Simulation summary

crystal, symmetry, case, functional, remark, result, measured
CdMgTe2, P-6m2, -, DFT-PBEsol, -, density of states within about 0.2 eV of the Fermi level 0.627 states/eV per atom, -
B1 RbF, -, -, HSEsol+SOC, -, theoretical band gap 7.6 eV, "band gap 10.3 eV (rock salt, mostly low-temperature values)"
Sn2PbSe3, No. 164, [0001] axis strained uniaxially by -1.5%, SevenNet-l3i5 (machine-learned potential), without LO-TO splitting, top optical phonon 153 cm⁻¹, -
In2Mn6CN, No. 123, -, PET-OMat-S (machine-learned potential), -, lowest optical phonon at the zone centre (negative if imaginary) 96.71 cm⁻¹, -
GaIn2P3, No. 8, "under biaxial strain of -1.5% in the (001) plane, other dimensions fixed", PET-OMAD-S (machine-learned potential), -, "energy relative to the unstrained cell 5.685 meV/atom; mean in-plane stress, positive in tension -2.653 GPa", -
VTiMoNbSi4, No. 25, -, DFT-PBEsol, -, density of states within about 0.2 eV of the Fermi level 0.546 states/eV per atom, -
WTi, No. 166, -, vdW-DF2, -, theoretical band gap 0.0 eV, -
ordered Hg0.25Zn0.75S, No. 156, -, DFT-PBE, -, energy of formation -0.6 eV per atom, -
Ru2BiScO6, No. 146, -, DFT-PBE, -, density of states within about 0.2 eV of the Fermi level 0.551 states/eV per atom; spin polarisation near the Fermi level -56.12 %; largest spin moment on one atom 0.750 μB, -
Al3NSb2, No. 156, -, DFT (LDA), -, density of states within about 0.2 eV of the Fermi level 0.285 states/eV per atom, -
PtMg2Si, No. 194, -, DFT-PBEsol, -, energy of formation -0.6 eV per atom, -
Cd2MnS3, Imm2, "+2.25% uniaxial strain along [010], other dimensions held", DFT-PBEsol, -, "largest spin moment on one atom 4.131 μB; energy relative to the unstrained cell 3.019 meV/atom; uniaxial stress, positive in tension 2.021 GPa", -
ScAlB2N4, Pm, -1% uniaxial strain along [001], DFT-PBEsol, -, "energy relative to the unstrained cell 0.780 meV/atom; uniaxial stress, positive in tension -2.862 GPa", -
GeBiInTe4, -, "nanosheet, uniaxially strained by +2.4% along a shortest lattice vector, transverse dimensions unchanged", DFT-HSE06, -, theoretical band gap 0.3 eV, -
AuCs2Br4, No. 139, -, SevenNet-l3i5 (machine-learned potential), -, energy of formation -1.2 eV per atom, -
NiTaSi, No. 216, -, PET-OMat-S (machine-learned potential), without LO-TO splitting, top optical phonon 302 cm⁻¹, -
Au7NaO4, No. 12, -, PBEsol0, -, theoretical smallest direct gap 2.346 eV, -
Si4C3Ge, No. 186, -, DFT-PBEsol, -, density of states within about 0.4 eV of the Fermi level 0.211 states/eV per atom, -
ordered Ga0.5Al0.5N, No. 156, biaxially strained by -0.5% in the (0001) plane, DFT-PBEsol, without LO-TO splitting, top optical phonon 704 cm⁻¹, -
SnSSe, R3m, -, optB88-vdW, -, elastic constant C44 -3.85 GPa, -
Tl5Cl9, No. 167, under 6 GPa pressure, DFT-PBEsol, -, lattice constant a 11.83 Å; lattice constant c 15.94 Å; density 6.916 g/cm³; mean distance to the nearest neighbour 2.636 Å; mean distance from the Tl site to its first shell of neighbours 3.126 Å, -
Zr3NbO8, No. 166, -, DFT-PBEsol, doubtful, density of states within about 0.4 eV of the Fermi level 0.320 states/eV per atom, -
VSiC2, No. 115, -, DFT (LDA), doubtful, spin polarisation near the Fermi level 4.35 %, -
Zn2CdCu2O5, No. 160, -, MACE-MPA-0 (machine-learned potential), -, lowest optical phonon at the zone centre (negative if imaginary) 35.04 cm⁻¹, -
ZnCd2S2Se, No. 119, biaxially strained by -1% in the (001) plane, PET-OMat-S (machine-learned potential), without LO-TO splitting, top optical phonon 285 cm⁻¹, -
ZrHfSrEuO6, No. 216, -, LAK, -, largest spin moment on one atom 6.513 μB, -
Li6NBr3, No. 225, under 8 GPa pressure, DFT-PBEsol, -, lattice constant a 8.337 Å; density 3.385 g/cm³; mean distance to the nearest neighbour 2.099 Å; shortest distance from Li to its first shell of neighbours 1.816 Å; longest distance from Li to its first shell of neighbours 1.816 Å; change in volume -17.26 %, Li6NBr3 (Fm-3m) at ambient pressure: a = 8.928 Å (powder X-ray diffraction)
BiSbSe2Te, -, "nanosheet, +2.25% equibiaxial in-plane strain", DFT (LDA), -, ionization potential 5.9 eV, -
BiTi2LaO6, No. 155, -, CHGNet 0.3.0 (machine-learned potential), -, lowest optical phonon at the zone centre (negative if imaginary) -60.65 cm⁻¹, -
Al2LuLaO6, No. 123, at the lattice parameters of LaFeAl2O6, DFT-PBE, -, mean distance to the nearest neighbour 2.006 Å; mean distance from the Lu site to its 12 nearest neighbours 2.607 Å, -
B2 NiSi, -, -, RPBE, -, density of states within about 0.2 eV of the Fermi level 0.339 states/eV per atom; mean Fermi velocity 6.739 10⁵ m/s, -
GeSb2S2Te2, -, sheet, HSE06@PBE, -, theoretical smallest direct gap 1.496 eV, -